Calculated properties

At the PBE level, CSiTaV (space group R3m, #160) (+1% axial strain in the [0001] direction) shows an electronic DOS in a window of about ±0.2 eV centered on the Fermi energy of 0.909 states/eV per atom, a mean carrier speed at the Fermi energy of 3.432 10⁵ m/s, a strain energy of 0.651 meV/atom and a stress along the uniaxial loading direction (positive for tension) of 1.688 GPa.
At the r2SCAN level, BaHf₂O₆Sr (space group P4/mmm, #123) shows a θ_D from elastic constants of 507.6 K.
According to PBE+U, CsMo₂O₈V (space group P3̄m1, #164) (under 4 GPa pressure) has a total magnetic moment per atom of 0.17 μB/atom.
At the PBE level, BiPPbSn (space group R3m, #160) shows an electronic DOS in a window of about ±0.2 eV centered on the Fermi energy of 0.409 states/eV per atom and a mean carrier speed at the Fermi energy of 7.027 10⁵ m/s.
At the rev-vdW-DF2 level, SnReTe4 (space group P3m1) shows a theoretical density of 7.956 g/cm3, a nearest-neighbor distance averaged over all atoms of 2.840 angstrom, a lattice constant a of 3.975 angstrom, a unit-cell parameter c of 12.44 angstrom and a mean Te-site bond distance (CN = 3) of 2.844 angstrom.
According to PBE, Fe₃Ni₂ (space group P4/mmm, #123) (+0.75% equibiaxial strain in (100)) has a total magnetic moment per atom of 1.81 μB/atom. In experiments on unstrained Fe0.6Ni0.4 (alloy, Fm-3m), the saturation moment per atom is 1.82 μB.
According to LDA, NiCu2Li (space group P4/mmm) (remark: without LO-TO splitting) has a top zone-centre optical mode of 472 cm^-1.
According to PBEsol, spinel Fe₂GeO₄ has an electronic DOS in a window of about ±0.4 eV centered on the Fermi energy of 0.473 states/eV per atom, a spin polarisation near the Fermi level of -97.91 % and a largest on-site spin moment of 3.704 Bohr magnetons. As measured, it has an ordered moment of 3 μB (for Fe, give or take 0.1, in a non-coplanar order with six propagation vectors, by neutron diffraction, on a single crystal).